Simulation summary

DFT-PBEsol gives CaC2-type YC2 (at 12 GPa) a density of states within about 0.2 eV of the Fermi energy of 0.236 states/eV per atom, a mean Fermi velocity ⟨v_F⟩ of 9.994 10⁵ m/s, a direction-averaged ω_p of 7.463 eV, a basal-plane Drude plasma energy ħω_p of 7.035 eV, an intraband plasma frequency ω_p (E ∥ c) of 8.252 eV and a ρ × λ (directional average) of 9.565 10⁻¹⁶ Ω m².
DFT-PBEsol predicts that dolomite CaMgC2O6 in R-3 (at 6 GPa) (remark: without LO-TO splitting) has a highest-frequency Γ mode without LO–TO splitting of 1473 cm-1. In experiments on CaMgC2O6 (R-3) at ambient pressure, the highest zone-centre phonon is 1441 cm⁻¹ (295 K, Raman).
DFT (LDA) gives CuAgIn2Te4 in I-4 (remark: doubtful: the gap is so narrow that the bands may be crossed or inverted) a calculated band gap of 0.04 eV.
PET-OMAD-S (machine-learned potential) gives rock-salt SrS in Fm-3m (+3.6% uniaxial strain along [111]) an average κ_L at 300 K of 9.328 W m-1 K-1, a κ_lat ⊥ c at 300 K of 9.287 W m-1 K-1, a c-axis component of the lattice thermal conductivity tensor at 300 K of 9.411 W m-1 K-1 and an average κ_L at 300 K (isotopically pure) of 9.381 W m-1 K-1.
DFT-r2SCAN gives Cu in Fm-3m (+1.6% biaxial strain in the (001) plane, other dimensions held) an e-ph resistivity at 300 K (I ∥ ab) of 1.871 μΩ·cm, a phonon-limited resistivity along the c axis at 300 K of 1.880 μΩ·cm, an e-ph coupling constant of 0.135 and a mean free path of electrons at 300 K of 36.98 nm. As measured, unstrained Cu (Fm-3m) has an electron–phonon coupling constant of 0.13 (average over Fermi surface). As measured, unstrained Cu (fcc, Fm-3m) has a resistivity of 1.7 μΩ cm (293 K) and a resistivity of 1.72 μΩ cm (293 K).
DFT-PBEsol predicts that hexagonal TaB2 has a θ_D from elastic constants of 659.7 K. As measured, it has a Debye temperature of 452 K (calorimetric, low-temperature heat capacity).
PBE+U gives delafossite ScCuO2 in R-3m (remark: doubtful) a hole effective mass m_h* harmonically averaged over directions of 1.528 mₑ.
DFT-PBE gives B2 MgAg in Pm-3m a density of states within about 0.2 eV of the Fermi energy of 0.288 states/eV per atom, a mean Fermi velocity ⟨v_F⟩ of 12.63 10⁵ m/s, an arithmetic mean of the Voigt and Reuss shear moduli of 28.72 GPa, a Young's modulus (Voigt–Reuss–Hill average) of 74.98 GPa, an elastic stiffness c11 of 81.20 GPa and an elastic stiffness c12 of 55.57 GPa. Experimentally, it has a C11 of 87.2 GPa (beta', single crystal, 77 K) and a C12 of 56.35 GPa (single crystal, 300 K, ultrasonic pulse-echo).